Computed values

(001) rock salt ScN surface, 9.0 Å film by DFT-PBE -> CBM depth below vacuum 3.2 eV
(100) Al2GaAs3 surface in I-4m2, 8.1 Å film by revPBE -> CBM depth below vacuum 3.8 eV
MoSTe, neutral V_Te center in a sheet, 36-atom cell by DFT-PBE (remark: doubtful) -> CBM depth below vacuum 3.8 eV
(11-20) ordered Ga0.5Al0.5N surface in P3m1, 9.5 Å film by r2SCAN+D3(BJ) -> CBM depth below vacuum 3.3 eV
(0001) alpha-quartz SiO2 surface, 11.0 Å film by DFT-PBE -> CBM depth below vacuum 4.7 eV; vs experiment: SiO2 (amorphous): electron affinity 0.9 eV (298 K)
(11-20) ordered Mg0.75Zn0.25O surface in R-3m, 7.6 Å film by DFT-PBE -> CBM depth below vacuum 3.4 eV
(100) cristobalite-type GeO2 surface in P41212, 9.9 Å film by HSE06@PBE -> CBM depth below vacuum 4.6 eV
GeGaSbTe4 in R3m, two-dimensional (2D) nanosheet, 1 layer by optB88-vdW (remark: doubtful) -> CBM depth below vacuum 5.1 eV
InP, (110) film, about 8 Å thick, with Sb for the outermost P by PBE+D3 -> CBM depth below vacuum 3.7 eV
(11-20) YKF4 surface in R-3m, 8.1 Å film by DFT-PBEsol -> CBM depth below vacuum 1.1 eV
GeSb2Se2Te2 in R3m, sheet, 1 layer by DFT-HSE06 (remark: doubtful) -> CBM depth below vacuum 4.0 eV
(100) cubic GeTe surface, 17.9 Å film by DFT-r2SCAN (remark: doubtful: the cells may differ in a second way, such as a distortion that only some of them made, so their differences needn't come from the stated change) -> CBM depth below vacuum 3.8 eV; vs experiment: GeTe (R3m): electron affinity 4.2 eV (2e+20 carriers per cm³, from Al-Al2O3-GeTe junction, tunnelling)
(111) vacancy-ordered double perovskite SnCs2I6 surface, 7.0 Å film by HSE06@PBE -> CBM depth below vacuum 5.0 eV
ZnMg2O3, slab model of the (001) surface, about 9 Å thick ({110} on the underlying cubic axes), with Cd for the outermost Mg by DFT-PBE -> CBM depth below vacuum 4.3 eV
(110) HP3-SiS2 surface, 13.3 Å film by DFT-PBE -> CBM depth below vacuum 4.3 eV
(010) ordered GeS0.5Te0.5 surface in Cm, 4.0 Å film by MS2 -> CBM depth below vacuum 4.0 eV
(0001) alpha-Ga2O3 surface in R-3c, 6.8 Å film by HSE06@PBE -> CBM depth below vacuum 3.9 eV; vs experiment: Ga2O3 (β): electron affinity 4 eV (bulk)
(0001) corundum-type In2O3 surface in R-3c, 4.9 Å film by HSE06@PBE -> CBM depth below vacuum 4.3 eV; vs experiment: In2O3 (Ia-3): electron affinity 4.3 eV
(11-20) Al2NP surface in P3m1, 5.2 Å film by DFT-HSE06 -> CBM depth below vacuum 3.6 eV
4H-SnS2, two-dimensional (2D) nanosheet, 2 layers by PBE+D3(BJ) -> CBM depth below vacuum 5.3 eV; vs experiment: SnS2 (P-3m1): electron affinity 4.16 eV (single crystal, 300 K, slight surface contamination, possible band bending, XPS and IPES)
(110) InTe surface in C2/m, 12.4 Å film by WC -> CBM depth below vacuum 4.8 eV
(11-20) beta-Zr2N2S surface, 5.4 Å film by DFT (LDA) -> CBM depth below vacuum 5.1 eV
rhombohedral GeSe in R3m, (11-20) surface, 11.7 Å film by HSE06@PBE -> CBM depth below vacuum 4.0 eV; vs experiment: GeSe (Pnma): electron affinity 4.27 eV (ionisation energy less the band gap)
(110) NaCl surface, 9.9 Å film by PBE+D4 -> CBM depth below vacuum 2.0 eV; vs experiment: NaCl (Fm-3m): electron affinity 0.5 eV (single crystal, from Ag vacuum threshold minus Ag contact barrier, internal photoemission threshold)
(10-10) wurtzite InSb surface, 15.9 Å film by DFT-PBEsol -> CBM depth below vacuum 4.1 eV; vs experiment: InSb (F-43m): electron affinity 4.59 eV
HfZrO4, (010) film, about 10 Å thick (on the ordered crystal's own axes) by DFT (LDA) -> CBM depth below vacuum 4.0 eV
(100) NaGeNO surface in Pca21, 14.0 Å film by DFT-PBEsol -> CBM depth below vacuum 3.2 eV
(010) ordered GaAs0.2Sb0.8 surface in Cm, 8.5 Å film by r2SCAN+rVV10 -> CBM depth below vacuum 4.0 eV
InAlN2 in Pmn21, (100) surface, 8.2 Å film by HSE06@PBE -> CBM depth below vacuum 4.0 eV
GeSSe in P3m1, two-dimensional (2D) nanosheet, 1 layer by r2SCAN+D3(BJ) (remark: doubtful) -> CBM depth below vacuum 5.5 eV
(11-20) ordered Cd0.5Hg0.5Se0.5Te0.5 surface in P3m1, 4.5 Å film by DFT-PBEsol -> CBM depth below vacuum 3.8 eV
(010) ordered GaP0.5As0.25Sb0.25 surface in Cm, 8.0 Å film by DFT (LDA) -> CBM depth below vacuum 4.2 eV